{"formula": "alpha-KHF2", "sg": "I4/mcm", "xc": "r2SCAN+rVV10", "V/N [A^3/atom]": 12.9, "experiment": "volume = 13.68 Å³/atom (diffraction)"}
{"formula": "Th2Os2Pb(010) slab", "sg": "Cmmm", "xc": "RPBE", "remark": "on the Th side of (010), nearest to Os", "Ea(N2(g) dissociative adsorption, RPBE) [eV]": 0.38, "RPBE activation energy for N2* dissociation [eV]": 0.90, "DFT-RPBE energy of side-by-side N2 dissociation products [eV]": -1.35}
{"formula": "Cs2GeI4", "sg": "I4/mmm", "xc": "DD-r2SCANH with spin-orbit coupling", "computed electronic band gap [eV]": 1.41}
{"formula": "BaOs2B2", "sg": "Fddd", "xc": "DFT (r2SCAN)", "magnetic moment [Bohr magnetons per atom]": 0.00}